{"formula": "hexagonal-diamond germanium", "xc": "DFT (LDA)", "volume [Å3/atom]": 21.8, "measured": "Ge (Fd-3m): volume = 22.64 Å³/atom (298 K, diffraction)"}
{"formula": "hexagonal tungsten carbide", "case": "8 GPa", "xc": "DFT-PBE", "volume change [%]": -1.969}
{"formula": "Y2O2Se", "sg": "P-3m1", "case": "on the lattice of La2O2Se", "xc": "DFT-PBEsol", "static dielectric constant κ": 25.2}
{"formula": "barium selenide (BaSe)", "sg": "Fm3̄m", "case": "at the lattice parameters of BaS", "xc": "HSE06@PBE", "theoretical band gap Eg [eV]": 2.58, "measured": "unstrained BaSe (Fm-3m): band gap = 3.7 eV"}
{"formula": "half-Heusler PtSbSc", "xc": "DFT (r2SCAN)", "min. optical phonon freq. at Γ (imag. as negative) [cm⁻¹]": 153.6}
{"formula": "InO₃Sc", "sg": "C2/m", "xc": "DFT (r2SCAN)", "theoretical band gap Eg [eV]": 3.58}
{"formula": "BiGdPt", "sg": "P4₂/mmc", "xc": "SevenNet-0 (machine-learned potential)", "volume [Å3/atom]": 26.7}
{"formula": "CdO₃Zn₂", "sg": "I4̄m2", "xc": "DFT-PBE", "volume [Å3/atom]": 13.8}
{"formula": "AlGaInSb₃", "sg": "Cm", "xc": "MACE-MPA-0 (machine-learned potential)", "compression modulus [GPa]": 47}
{"formula": "CoPd", "sg": "C2/m", "case": "-0.5% biaxial strain parallel to (100)", "xc": "DFT-PBE", "net magnetic moment μ [μB per atom]": 1.10, "measured": "unstrained CoPd (alloy, Fm-3m): saturation moment per atom = 1.165 μB (magnetic induction)"}
{"formula": "O₆RuSr₂Ti", "sg": "P4/mmm", "case": "applied [100]–[001] shear of +3%", "xc": "DFT (LDA)", "net magnetic moment μ [μB per atom]": 0.00}
{"formula": "Sb2Se3", "sg": "Pnma", "xc": "HSE06@PBE", "theoretical lowest direct bandgap [eV]": 1.237, "measured": "smallest direct gap = 1.17 eV (orthorhombic, 298 K)"}
{"formula": "A15 Cr₃Ga", "case": "at the lattice parameters of V₃Ga", "xc": "DFT-PBEsol", "net magnetic moment μ [μB per atom]": 0.00}
{"formula": "Sr2ZrMnO6", "sg": "P4/mmm", "xc": "SevenNet-0 (machine-learned potential)", "remark": "not the ground state", "min. optical phonon freq. at Γ (imag. as negative) [cm⁻¹]": -96.12}
{"formula": "AlSi", "sg": "Cmmm", "xc": "rev-vdW-DF2", "density of electronic states g(E) within roughly 0.2 eV on either side of the Fermi level [states/eV per atom]": 0.412, "mean carrier speed at the Fermi energy [10⁵ m/s]": 13.84}
{"formula": "cubic cesium tin(IV) bromide", "xc": "PET-OMat-S (machine-learned potential)", "min. optical phonon freq. at Γ (imag. as negative) [cm⁻¹]": 19.40}
{"formula": "ordered WS₀.₅Se₁.₅", "sg": "C2/m", "case": "+3% biaxial strain parallel to (100)", "xc": "GFN1-xTB (tight binding)", "strain energy per atom [meV atom⁻¹]": 20.48, "avg. in-plane stress (+ = tension) [GPa]": 5.681}
{"formula": "FeMnPdPt", "sg": "Pmmm", "xc": "MACE-MPA-0 (machine-learned potential)", "remark": "not the ground state; without LO-TO splitting", "maximum zone-center phonon frequency (no LO-TO splitting) [cm⁻¹]": 224}
{"formula": "double perovskite Gd₂IrMgO₆", "xc": "PBE+U", "maximum atom-resolved spin moment [μ_B]": 6.840}
{"formula": "MoNTi", "sg": "Cmmm", "xc": "PET-OMat-S (machine-learned potential)", "min. optical phonon freq. at Γ (imag. as negative) [cm⁻¹]": -79.96}
{"formula": "CoIrNaO₄", "sg": "P4₁22", "xc": "PBE+U", "formation enthalpy [eV per atom]": -1.36}
{"formula": "Sr5V4O15", "sg": "P-3m1", "xc": "PBE+U", "maximum atom-resolved spin moment [μ_B]": 0.000}
{"formula": "InSbSe₂Te", "case": "2D sheet, both in-plane lattice constants changed by +0.5%", "xc": "HSE06@PBE", "remark": "doubtful", "CBM depth below vacuum [eV]": 4.75}
{"formula": "Mg2Sn3O5", "sg": "R3m", "xc": "DFT-PBEsol", "volume [Å3/atom]": 15.3}